DFT results

| formula | theory | atomic volume [Å³/atom] | measured |
|---|---|---|---|
| rock salt SnSb | r2SCAN+D3(BJ) | 28.3 | volume 28.79 Å³/atom (diffraction) |